At the DFT (r2SCAN) level, WTiSi2 (P4mm, No. 99) shows an in-plane ρ0 × λ (⊥ c) of 8.975 10⁻¹⁶ Ω m² and a c-axis resistivity–mean free path product of 19.94 10⁻¹⁶ Ω m².
At the MACE-MPA-0 (machine-learned potential) level, Ti3Ir2NiAl3 (P-62m, No. 189) shows a modulus of rigidity (Hill average) of 69.34 GPa, a VRH Young's modulus of 179.7 GPa, an elastic stiffness c11 of 241.9 GPa, an elastic stiffness c12 of 104.9 GPa, an elastic stiffness c13 of 109.5 GPa and an elastic stiffness c33 of 196.5 GPa.
According to DFT (PBEsol), BaB2GeO6 (R-3, No. 148) (under uniaxial strain of +1.5% in the [0001] direction) (remark: without LO-TO splitting) has a highest optical phonon frequency at Γ of 1221 cm-1.
According to rev-vdW-DF2, Hf2SnSTe3Se2 (P1, No. 1) (remark: doubtful: it includes the strain energy of another functional's geometry) has a formation energy per atom of -0.83 eV per atom.
At the DFT (r2SCAN) level, Mg2CdHgTe4 (Pm, No. 6) shows a formation energy per atom of -0.65 eV per atom.
At the DFT-LDA level, NbNiGe (P6_3mc, No. 186) shows a cell volume per atom of 14.0 Å³/atom.
According to DFT (PBEsol), Na2HfSeO6 (R-3, No. 148) has a lowest q = 0 optical phonon frequency ν_opt (minus sign if imaginary) of 78.93 cm-1, an orientationally averaged electronic relative permittivity εr,∞ of 4.418, a directionally averaged long-wavelength refractive index of 2.102 and a double refraction (ne − no) of 0.010.
According to DFT (r2SCAN), AgZn3InO5 (P1) has a formation energy per atom of -1.37 eV per atom.
According to PET-OMAD-S (machine-learned potential), CdInBiTe (R3m) has a lowest q = 0 optical phonon frequency ν_opt (minus sign if imaginary) of 25.47 cm-1, a lattice thermal conductivity at room temperature, averaged over x, y and z of 3.258 W/m·K, a basal-plane (⊥ c) lattice thermal conductivity at room temperature of 3.262 W/m·K, a c-axis lattice thermal conductivity at room temperature of 3.250 W/m·K and a κl,avg (300 K, no isotope scattering) of 3.277 W/m·K.
At the DFT (PBEsol) level, SnHfSiGeO7 (P1, No. 1) ([001] axis strained by -3.6%, remaining dimensions unchanged) shows a lowest q = 0 optical phonon frequency ν_opt (minus sign if imaginary) of 70.40 cm-1, an orientationally averaged electronic relative permittivity εr,∞ of 4.369 and a directionally averaged long-wavelength refractive index of 2.090.
According to r2SCAN+SOC, AgCdAlS3 (Cm, No. 8) has a formation energy per atom of -0.86 eV per atom.
According to PBEsol+DMFT, Mn4Co4BiSb3 (P-43m, No. 215) has a calculated energy gap of 0.00 eV.
At the DFT (r2SCAN) level, Ba2SrO3 (P-3m1, No. 164) shows a harmonic mean of the directional hole effective masses of 1.618 m₀.
According to DFT (PBEsol), Ca2VNi2 (C2/m) has an average of the 4 shortest interatomic distances from the V site of 2.389 Å.
According to hybrid DFT (HSE06), CaGaP (P4/nmm, No. 129) has a cell volume per atom of 23.6 Å³/atom.
At the DFT-LDA level, VTiSiC3 (P3m1, No. 156) (at 6 GPa) shows a density of states within about 0.2 eV of the Fermi energy of 0.431 states/eV per atom.
According to rVV10, Sc2HfN3 (I4/mmm, No. 139) has a density of states within about 0.2 eV of the Fermi energy of 0.180 states/eV per atom.
According to WC, SrMgZnIn2 (I-4m2, No. 119) has a density of states within about 0.2 eV of the Fermi energy of 0.453 states/eV per atom.
At the DFT (PBEsol) level, TaNbSi (Fmmm) shows a formation energy per atom of -0.62 eV per atom.
At the DFT-LDA level, VAl (P2_1/m, No. 11) shows a cell volume per atom of 13.6 Å³/atom.
According to DFT (PBEsol), BaBO3 (P1, No. 1) has a density ρ of 4.209 g/cm3, a mean nearest-neighbour distance of 1.622 Å, a unit-cell edge length a of 3.913 Å, a b-axis lattice constant of 5.353 Å, a unit-cell parameter c of 7.947 Å and an average distance from the O site to its first coordination shell of 1.396 Å.
According to DFT (r2SCAN), CaNiOS (Cmc2_1, No. 36) has a formation energy per atom of -1.67 eV per atom.
At the MACE-MPA-0 (machine-learned potential) level, HfSeH2 (R3m, No. 160) (under biaxial strain of -0.75% in the (0001) plane) shows a lowest q = 0 optical phonon frequency ν_opt (minus sign if imaginary) of 149.6 cm-1.
At the optB88-vdW level, Li2BaSrP2 (Imm2, No. 44) shows a harmonic mean of the directional hole effective masses of 0.329 m₀ and a mixing energy relative to LiBaP and LiSrP in the P63/mmc structure of 13.43 meV per atom.
According to hybrid DFT (HSE06), Mg5ZnS2Te4 (P3m1, No. 156) (under biaxial strain of +2.4% in the (0001) plane, other dimensions fixed) (remark: without LO-TO splitting) has a highest optical phonon frequency at Γ of 361 cm-1.
At the rMS-RPBEl level, palladium (Fm-3m, No. 225) (under biaxial strain of -0.75% in the (111) plane) shows an in-plane ρ0 × λ (⊥ c) of 4.069 10⁻¹⁶ Ω m², a c-axis resistivity–mean free path product of 4.792 10⁻¹⁶ Ω m², a strain energy of 1.317 meV per atom and an average of the two in-plane principal stresses (tension taken as positive) of -2.070 GPa.
According to DFT (PBEsol), cadmium hafnate (R-3, No. 148) has a cell volume per atom of 13.0 Å³/atom.
According to rev-vdW-DF2, Cu3Au-type Pt3In (under uniaxial strain of +2.25% in the [111] direction) has a cell volume per atom of 16.5 Å³/atom. Experimentally, unstrained Pt3In (Pm-3m) has a volume of 15.86 Å³/atom (diffraction).
At the MS-B86bl level, MgCaO2 (Pmmn) shows a calculated energy gap of 4.82 eV.
According to N12, In2TaNbO8 (P2, No. 3) (remark: doubtful: it includes the strain energy of another functional's geometry) has a mixing energy relative to InTaO4 and InNbO4 in the P2/c structure of -0.052 meV per atom.
According to PET-OMat-S (machine-learned potential), CaRh3SnGe (P-6m2, No. 187) has a formation energy per atom of -0.59 eV per atom.
According to DFT (PBEsol), CSi5 (P3m1) has a density of states within about 0.2 eV of the Fermi energy of 0.137 states/eV per atom, a modulus of rigidity (Hill average) of 57.21 GPa, a VRH Young's modulus of 144.6 GPa, an elastic stiffness c11 of 158.4 GPa, an elastic stiffness c12 of 51.48 GPa and an elastic stiffness c13 of 65.88 GPa.